Computed values

Formula & Symmetry & expt. & Theory & Remark & Result \\
\hline
gallium niobium oxide (GaNbO$_4$) & C2/m, No. 12 & - & HSE06 & - & calculated smallest direct gap 5.41 eV \\
KBe$_2$(BO$_3$)F$_2$ & R32, No. 155 & optical gap = 8.45 eV (UV absorption edge) & HSE06 & - & calculated smallest direct gap 8.39 eV \\
Ba$_2$TeO$_5$ & C2/c, No. 15 & - & HSE06 & - & calculated smallest direct gap 4.42 eV \\
delafossite-type NdCuO$_2$ & - & optical gap = 3.14 eV (powder) & r2SCAN & 4f levels left out & calculated smallest direct gap 2.74 eV \\
sodium rhodium fluoride (Na$_3$RhF$_6$) & Fm$\bar{3}$m, No. 225 & - & HSE06 & - & calculated smallest direct gap 4.64 eV \\
rock-salt CaO & Fm-3m & smallest direct gap = 6.88 eV (NaCl type, single crystal, 2 K, direct gap at X point), density = 3.4 g/cm³ (cubic, 293 K) & HSE06 & - & calculated smallest direct gap 5.73 eV; density 3.37 g/cm^3; energy above the lowest-energy combination of other phases -919 meV/atom \\
MgV$_2$TeO$_7$ & P$\bar{1}$, No. 2 & - & r2SCAN & - & calculated smallest direct gap 1.12 eV \\
sodium tantalum oxide (Na$_5$TaO$_5$) & C2/c, No. 15 & - & HSE06 & - & calculated smallest direct gap 4.12 eV \\